DFT results

Calculations on Zr3Ge3N8 (C2) with r²SCAN yield an atomic volume of 12.8 Å³ per atom.

Calculations on MgCdTe2 (R3m) with PET-OMat-S (machine-learned potential) yield an atomic volume of 35.4 Å³ per atom.

With LDA, we obtain for Ag (Fm-3m) an atomic volume of 16.1 Å³ per atom. Experimentally, it has a volume of 16.87 Å³/atom (diffraction).

With SevenNet-l3i5 (machine-learned potential), we obtain for ordered Si0.75Ge0.25O2 (Immm) an atomic volume of 8.4 Å³ per atom.

Calculations on GeBi4Te7 (P-3m1) (+1% isotropic strain within the (0001) plane) with GFN1-xTB (tight binding) yield an atomic volume of 29.1 Å³ per atom.

Calculations on Al2Cu (P4/mmm) with PBEsol yield an atomic volume of 15.9 Å³ per atom. Measurements on Al2Cu (I4/mcm) find a volume of 14.96 Å³/atom (diffraction).

With PET-OMat-S (machine-learned potential), we obtain for thorium silicide (ThSi) (P63/mmc) (-1.5% uniaxial deformation along [0001]) an atomic volume of 33.1 Å³ per atom. Measurements on unstrained ThSi (Pnma) find a volume of 24.08 Å³/atom (diffraction).

Calculations on tantalum vanadium oxide (TaVO5) (P21/m) (+1.2% isotropic strain within the (001) plane) with PBE+D3(BJ) yield an atomic volume of 12.3 Å³ per atom. Experimentally, unstrained TaVO5 (Pnma) has a volume of 16.19 Å³/atom (diffraction).

Calculations on hafnium oxide (HfO2) (Pbca) (under an applied pressure of 8 GPa) with MACE-MPA-0 (machine-learned potential) yield an atomic volume of 11.3 Å³ per atom. In experiments on HfO2 (Pbca) at ambient pressure, the volume is 11.04 Å³/atom (diffraction).

With SevenNet-l3i5 (machine-learned potential), we obtain for the Ta-Au-Pd compound Ta6AuPd (Pm-3) an atomic volume of 17.9 Å³ per atom.

With PET-OMat-S (machine-learned potential), we obtain for LiInPI (R3m) an atomic volume of 26.6 Å³ per atom.

Calculations on cubic perovskite PbBaO3 with PBEsol yield an atomic volume of 15.7 Å³ per atom. In the lab, PbBaO3 (C2/m) shows a volume of 15.47 Å³/atom (diffraction).

With rigid-ion Morse (force field), we obtain for barium aluminum tin oxide (BaAl2SnO6) (I-42m) an atomic volume of 10.9 Å³ per atom.

Calculations on tetragonal TiBaO3 (P4mm) (-1.2% uniaxial deformation along [001]) with rigid-ion Morse (force field) (remark: doubtful) yield an atomic volume of 12.8 Å³ per atom. In experiments on unstrained TiBaO3 (P4mm), the volume is 12.81 Å³/atom (298 K, diffraction).

With PBEsol, we obtain for rock-salt VN (Fm-3m) an atomic volume of 8.5 Å³ per atom. Experiment gives it a volume of 8.77 Å³/atom (diffraction).

Calculations on Ge2Bi2S2Te3 (Cm) with r²SCAN yield an atomic volume of 31.8 Å³ per atom.

Calculations on the Mo-Ru compound MoRu (P-3m1) with PET-OMat-S (machine-learned potential) yield an atomic volume of 14.9 Å³ per atom.

Calculations on ordered Hf0.75Zr0.25O2 (P1) (+0.5% isotropic strain within the (001) plane) with PBEsol yield an atomic volume of 11.0 Å³ per atom.

Calculations on PbSiP2 (R3m) with r2SCAN+rVV10 yield an atomic volume of 26.1 Å³ per atom.

Calculations on ScLuSi2O7 (C2) (C2 ordering, 100% unlike pairs) with PBEsol yield an atomic volume of 12.0 Å³ per atom.

Calculations on the Y-Zn compound Y2Zn17 (R-3m) with PET-OMat-S (machine-learned potential) yield an atomic volume of 16.1 Å³ per atom. Experimentally, it has a volume of 16.07 Å³/atom (diffraction).

With MACE-MPA-0+D3(BJ) (machine-learned potential), we obtain for BiSbTe3 (R3m) an atomic volume of 32.7 Å³ per atom.

With PET-OMat-S (machine-learned potential), we obtain for titanium tungsten aluminum carbide (Ti3W3Al2C4) (P3m1) an atomic volume of 12.6 Å³ per atom.

With PBE, we obtain for ordered Ca0.5Sr0.5TiO3 (P4mm) an atomic volume of 12.2 Å³ per atom.